First-principles data

| formula | space group | case | method | result | measured |
|---|---|---|---|---|---|
| PbAl2TiO6 | P-3m1 | - | PBE | lattice parameter a 3.355 Å; lattice parameter c 11.88 Å; mass density 5.806 g/cm³; mean NN distance 1.926 Å | - |
| K2CoC2O6 | Fdd2 | - | PBE+U | lattice parameter a 11.87 Å; b-axis length 17.38 Å; lattice parameter c 6.657 Å | - |
| ZrMo3C2N2 | P-3m1 | +2% (11-20) biaxial strain | r2SCAN | lattice parameter a 2.992 Å; lattice parameter c 11.80 Å; mass density 7.965 g/cm³; mean NN distance 2.198 Å; distance from carbon to the closest atom in its first coordination shell 2.153 Å; d_max from C to its first coordination shell 2.419 Å | - |
| Ni4HfZrSi4 | Cmmm | +1% axial strain in the [010] direction | PBEsol | lattice parameter a 5.247 Å; b-axis length 9.709 Å; lattice parameter c 5.243 Å; mass density 7.670 g/cm³; mean NN distance 2.371 Å; distance from zirconium to the closest atom in its first coordination shell 2.864 Å | - |
| anti-K2NiF4-type Ca4P2O | - | +0.75% (110) biaxial strain | LDA | lattice parameter a 4.416 Å; lattice parameter c 14.84 Å; mass density 2.734 g/cm³; mean NN distance 2.489 Å; distance from oxygen to the closest atom in its first coordination shell 2.208 Å; d_max from O to its first coordination shell 2.208 Å | unstrained Ca4P2O (I4/mmm): a = 4.497 Å |
| CdI2 (cadmium iodide) | - | free-standing 2D crystal | PBEsol | lattice parameter a 4.220 Å; mean NN distance 2.975 Å; thickness t measured between outermost atomic centres 3.416 Å | - |
| W3Mo5 | C2/m | - | PBEsol | lattice parameter a 10.42 Å; b-axis length 8.870 Å; lattice parameter c 2.713 Å; mass density 13.86 g/cm³; mean NN distance 2.713 Å; conventional unit cell angle β 99.92 ° | - |
| AuGaSeTe | P-6m2 | at 1 GPa | PBE+D3(BJ) | lattice parameter a 4.055 Å; lattice parameter c 15.21 Å; mass density 7.256 g/cm³; mean NN distance 2.550 Å; avg. NN distance at the Au site (4 neighbors) 2.623 Å | - |
| defect chalcopyrite cadmium gallium telluride | I-4 | - | PBE | lattice parameter a 6.265 Å; lattice parameter c 12.01 Å; mass density 5.371 g/cm³; mean NN distance 2.701 Å | a = 6.081, c = 11.79 Å, density 5.77 g/cm³ (defect chalcopyrite) |
| La2YLuO6 | P3m1 | +0.5% uniaxial strain along [0001] | PBE | lattice parameter a 3.794 Å; lattice parameter c 12.12 Å; mass density 7.010 g/cm³; mean NN distance 2.317 Å; distance from oxygen to the closest atom in its first coordination shell 2.185 Å; d_max from O to its first coordination shell 3.132 Å | - |
| BiSbSeTe2 | - | free-standing 2D crystal | PBE | lattice parameter a 4.275 Å; b-axis length 7.425 Å; mean NN distance 2.976 Å; thickness t measured between outermost atomic centres 7.434 Å | - |
| Ti3Pt3Ge2Si | I-4m2 | - | PBE | lattice parameter a 4.211 Å; lattice parameter c 17.88 Å; mass density 9.448 g/cm³; mean NN distance 2.571 Å; distance from titanium to the closest atom in its first coordination shell 2.549 Å; d_max from Ti to its first coordination shell 2.597 Å | - |